crystal & space group & system & theory & remark & result & measured \\
\hline
Cr3B4 & Immm & +4.5% biaxial strain in the (100) plane & optB86b-vdW & - & average DOS within approximately ±0.2 eV of the Fermi level 0.722 states/eV per atom; elastic strain energy 61.03 meV atom⁻¹; average in-plane normal stress (+ tensile, − compressive) 25.86 GPa & - \\
Y2Si3N4O3 & P-42_1m & - & MACE-MPA-0 (machine-learned potential) & - & E_f -2.2 eV per atom & - \\
yttrium bismuth indium oxide YBiIn2O6 & P-3m1 & - & SevenNet-l3i5 (machine-learned potential) & without LO-TO splitting & highest-frequency Γ mode without LO–TO splitting 587 cm⁻¹ & - \\
Ir-Co-Ni-Al compound IrCoNi2Al4 & Pmmm & - & PET-OMat-S (machine-learned potential) & without LO-TO splitting & highest-frequency Γ mode without LO–TO splitting 420 cm⁻¹ & - \\
WZ InAs & - & on the lattice of InP & r2SCAN meta-GGA & - & calculated band gap 0.7 eV & InAs (wurtzite, P63mc): band gap 0.44 eV (nanostructure, 300 K, polarized photocurrent spectroscopy) \\
K6CdCl8 & Fm-3m & - & DFT (PBEsol) & doubtful & hole eff. mass (directional harmonic avg.) 5.657 m0 & - \\
B2NP & P-6m2 & - & rVV10 & - & E_f 0.1 eV per atom & - \\
W2SeTe3 & - & sheet & DFT (PBEsol) & - & calculated Eg^dir 1.259 eV & - \\
hexagonal Gd2O3 & P-3m1 & +2% biaxial strain in the (0001) plane, other dimensions held & r2SCAN meta-GGA & doubtful & electron band mass 1.63 m0 & - \\
Ho-Mn-In-Sn compound HoMn4In4Sn2 & I-42m & - & DFT (PBE) & - & E_f 0.0 eV per atom & - \\
Ga6AsSb5 & Cm & - & r2SCAN meta-GGA & - & calculated band gap 0.0 eV & - \\
HfNiSi & F-43m & - & DFT (PBEsol) & - & lowest optical phonon frequency at Γ (imaginary shown as negative) 245.6 cm⁻¹; optical birefringence (extraordinary minus ordinary) 0.000 & - \\
silver arsenide Ag3As & Pmm2 & -1% biaxial strain in the (001) plane & PET-MAD-S 1.6 (machine-learned potential) & - & atomic volume 18 A^3/atom & - \\
LaTe2 & Pa-3 & - & SevenNet-0 (machine-learned potential) & doubtful: it includes the strain energy of another functional's geometry & energy difference ΔE with respect to the P4/nmm phase 198.3 meV atom⁻¹ & - \\
Se & Pmma & -1.5% biaxial strain in the (001) plane & PBE+D3(BJ) & - & atomic volume 22 A^3/atom & unstrained Se (P21/c): volume 28.47 Å³/atom (173 K, diffraction) \\
SnSi3 & P-4m2 & - & DFT-LDA & - & atomic volume 23 A^3/atom & - \\